Q: What does PBE give for LiZn (Pm-3m, #221)?
A: The density of states within about 0.2 eV of the Fermi level is 0.302 states/eV per atom and the mean Fermi velocity is 10.80 10⁵ m/s.

Q: What does PBEsol give for CuTaO3 (R-3c, #167)?
A: The electron effective mass is 0.57 electron masses.

Q: What does r2SCAN give for RuPd (Pm-3m, #221)?
A: The density of states within about 0.2 eV of the Fermi level is 1.024 states/eV per atom, the mean Fermi velocity is 5.133 10⁵ m/s and the energy relative to the P4/mmm structure is 254.5 meV/atom.

Task: estimate the PW91 result for Na2PO8Cl (P3, #143) (+3% uniaxial strain along [0001]).
Answer: calculated band gap 0.00 eV

Task: estimate the PBE result for β-NbNO (+1.5% biaxial strain in the (001) plane).
Answer: electron effective mass 1.11 electron masses

Q: What does PBEsol give for ZrGeSi4N8 (Pm)?
A: The density is 3.909 g/cm³, the mean distance to the nearest neighbour is 1.762 Å, the lattice constant a is 7.859 Å, the lattice constant b is 3.010 Å, the lattice constant c is 7.887 Å and the β of the conventional cell is 117.9 °.

Task: estimate the MACE-MPA-0 (machine-learned potential) result for In2GeSiO7 (Cm, #8) (remark: without LO-TO splitting).
Answer: highest zone-center phonon 1009 cm⁻¹

Task: estimate the PET-OMAD-S (machine-learned potential) result for wurtzite HgTe.
Answer: volume 34.6 Å³ per atom
In the lab, HgTe (F-43m) shows a volume of 34.01 Å³/atom (diffraction).